Formula  Space group  System  measured  Method  Result
tetragonal AgIrBa2C  P4/mmm  neutral Ir-on-Ag antisite (IrAg), 30-atom cell, μ_i = μ_i(pure element)  -  PET-OMat-S (machine-learned potential)  formation energy 1.4 eV
cubic CoRuTiGe  F-43m  -  -  WC  magnetic moment 0.2 μB/atom
monoclinic WNiO4  C2/m  substitutional Sb impurity at the Ni site (SbNi) (site 2 of 2), 1/4 substitution  WNiO4 (P2/c): optical gap 3.0 eV (from a Tauc plot that assumes an indirect gap, at room temperature, by optical absorption, on a platelet of compacted powder)  CAM-B3LYP  calculated widest gap near the Fermi level 2.934 eV; calculated gap between filled and empty levels 0.000 eV; net spin moment of the cell 5 μB; largest spin moment on one atom 1.753 μB
tetragonal ordered Cd0.5Zn0.5PbAs2  I-4  -  -  r2SCAN meta-GGA  density 6.542 g/cm³; mean distance to the nearest neighbour 2.559 Å; lattice constant a 6.075 Å; lattice constant c 12.27 Å; mean distance from Pb to its 4 nearest neighbours 2.725 Å